| crystal | space group | case | theory | result | measured |
|---|---|---|---|---|---|
| AlGaO<sub>3</sub> | R3c, #161 | +1.6% biaxial strain parallel to (0001), zero out-of-plane strain | MACE-MPA-0 (machine-learned potential) | energy difference ΔE with respect to the unstrained lattice 8.202 meV per atom; direction-averaged in-plane stress σ<sub>ip</sub> (positive for tension) 8.505 GPa | - |
| GaN | P63/mmc | - | DFT (r2SCAN) | static ε<sub>r</sub> 48.7 | GaN (P63mc): static permittivity 8.9 (300 K) |
| scheelite-type TcAgO<sub>4</sub> | - | under uniaxial strain of +1% in the [001] direction | r2SCAN+SOC | conduction-band effective mass 1.15 m₀ | - |
| Pt2Hg2O7 | Fd-3m | +1% uniaxial strain along [001] | DFT (PBE) | calculated density 10.84 g cm⁻³; average nearest-neighbor distance 2.062 angstrom; shortest Pt–neighbor distance in the first coordination shell 1.991 angstrom; longest Pt bond length in the first coordination shell 2.000 angstrom; average transverse strain -0.317 % | - |
| Al<sub>2</sub>Rh | Fm-3m, #225 | - | MS2 | density of states within about 0.2 eV of the Fermi energy 0.476 states/eV per atom; average v<sub>F</sub> 8.129 10⁵ m/s | - |
| ZnPbSe<sub>2</sub> | R-3m, #166 | - | r2SCAN+rVV10 | calculated band gap E<sub>g</sub> 0.00 eV | - |
| NbLi<sub>2</sub>AsO<sub>6</sub> | R3, #146 | - | DFT (PBE) | G<sub>VRH</sub> 36.75 GPa; Hill Young's modulus E<sub>H</sub> 96.36 GPa; elastic stiffness constant C<sub>11</sub> 226.6 GPa; elastic stiffness constant C<sub>12</sub> 107.7 GPa; elastic stiffness constant C<sub>13</sub> 17.38 GPa | - |
| Sr2InTaO6 | Fm-3m | - | HSE06@PBE | calculated band gap E<sub>g</sub> 5.72 eV | Sr2InTaO6 (P21/c): band gap 3.84 eV (powder, diffuse reflectance) |
| K2RbSbCl6 | Fm-3m, #225 | - | DFT (PBE) | V/N 37.8 Å^3/atom | - |
| Ni<sub>2</sub>Co<sub>3</sub>Si<sub>10</sub> | Immm, #71 | (001) in-plane biaxial strain of -3% | SevenNet-l3i5 (machine-learned potential) | V/N 12.6 Å^3/atom | - |
| Nb<sub>2</sub>Li<sub>16</sub>N<sub>8</sub>O | R-3, #148 | - | DFT (PBE) | V/N 9.7 Å^3/atom | - |
| ordered Cd<sub>0.2</sub>Zn<sub>0.8</sub>Se | R3m, #160 | (0001) in-plane biaxial strain of -0.5% | MACE-MPA-0 (machine-learned potential) | energy difference ΔE with respect to the unstrained lattice 0.411 meV per atom; direction-averaged in-plane stress σ<sub>ip</sub> (positive for tension) -0.532 GPa | - |
| Cs2S3 | Cmc21 | -1% biaxial strain in the (010) plane | DFT (PBEsol) | lowest zone-center optical phonon frequency (negative if imaginary) 28.86 1/cm | - |
| PbCoH<sub>3</sub> | Cmcm, #63 | (010) in-plane biaxial strain of -1.2% | r2SCAN+rVV10 | density of states within about 0.2 eV of the Fermi energy 0.423 states/eV per atom; energy difference ΔE with respect to the unstrained lattice 1.377 meV per atom; direction-averaged in-plane stress σ<sub>ip</sub> (positive for tension) -1.812 GPa | - |
| Y2TiAlO6 | P4/mmm | - | DFT (r2SCAN) | formation enthalpy -3.40 eV per atom | - |
| SnCdO<sub>3</sub> | R32, #155 | (11-20) in-plane biaxial strain of +0.8% | DFT (PBEsol) | unit cell dimension a 5.603 angstrom; c-axis length 14.53 angstrom; calculated density 7.097 g cm⁻³; average nearest-neighbor distance 2.116 angstrom; shortest Sn–neighbor distance in the first coordination shell 2.069 angstrom; longest Sn bond length in the first coordination shell 2.139 angstrom | unstrained SnCdO3 (perovskite type, Pnma): density 7.615 g/cm³ (X-ray cell volume) |